Computed values

TiWCoPt (space group Pmmm), neutral Ti vacancy, 32-atom cell by HSE06 => near-Fermi-level density of states (DOS, window half-width ≈ 0.4 eV) 0.656 states/eV per atom
Sc6RhAs2 (space group P-62m), (10-10) surface, 12.7 Å film by r2SCAN+SOC => work function φ 2.95 eV
FeSi-type RuSi (space group P213) by HSE06 => calculated width of the largest electronic gap close to EF 0.778 eV, calculated E_LUMO − E_HOMO 0.778 eV [measured: band gap = 0.26 eV (electrical transport)]
orthorhombic Rb2Zn3S4 (rubidium zinc sulfide) (space group #72), neutral rubidium vacancy, 36-atom simulation cell by HSE06 => calculated width of the largest electronic gap close to EF 3.830 eV, calculated E_LUMO − E_HOMO 0.000 eV